According to DFT (PBE), zincblende cadmium telluride in F-43m, cubic (uniaxial strain ∥ [001]: +1%) (remark: without LO-TO splitting) has a maximum zone-center phonon frequency (no LO-TO splitting) of 145 cm⁻¹. In the lab, unstrained CdTe (F-43m) shows a highest zone-centre phonon of 141 cm⁻¹ (Raman scattering). At the DFT (PBEsol) level, zincblende gallium nitride in F-43m, cubic (+1.2% biaxial strain parallel to (001)) (remark: without LO-TO splitting) shows a maximum zone-center phonon frequency (no LO-TO splitting) of 527 cm⁻¹. In experiments on unstrained GaN (F-43m), the highest zone-centre phonon is 552 cm⁻¹. At the MACE-MPA-0 (machine-learned potential) level, Ta<sub>2</sub>NbN<sub>3</sub> in P-6, hexagonal (remark: without LO-TO splitting) shows a maximum zone-center phonon frequency (no LO-TO splitting) of 547 cm⁻¹. At the RPBE level, a sheet of GeSe (-3% biaxial strain in its plane) (remark: doubtful: it relaxed to a cell whose proportions differ from the given one's by over 8%; without LO-TO splitting) shows a maximum zone-center phonon frequency (no LO-TO splitting) of 225 cm⁻¹.